Formula & Space group & Case & Functional & Volume per atom [Å3/atom] & expt. \\
\hline
BaSnO2S & P4/mmm & at 1.5 GPa & PBEsol & 17.6 & - \\
O$_6$SiSnZn$_2$ & R3 & biaxially strained by +2% in the (0001) plane & MACE-MPA-0+D3(BJ) (machine-learned potential) & 10.6 & - \\
HfO$_8$Zr$_3$ & I$\bar{4}$2m & +1.5% uniaxial strain parallel to [001] & SevenNet-0+D3(BJ) (machine-learned potential) & 11.5 & - \\
AlBN$_2$ & Pmm2 & P = 4.5 GPa & r2SCAN+rVV10 & 9.8 & - \\
FeO$_4$V & Cmmm & - & PBEsol & 9.1 & FeO4V (Cmcm): volume = 11.86 Å³/atom (diffraction) \\
Bi$_2$CaPb & P4/mmm & -0.5% uniaxial strain parallel to [100] & PBEsol & 29.5 & - \\
MoN$_2$W & P$\bar{3}$m1 & -1.2% uniaxial strain parallel to [0001] & PET-OMAD-S (machine-learned potential) & 9.8 & - \\
AgInTe2 & P-4m2 & - & r2SCAN+D4 & 33.6 & AgInTe2 (I-42d): volume = 33.02 Å³/atom (diffraction) \\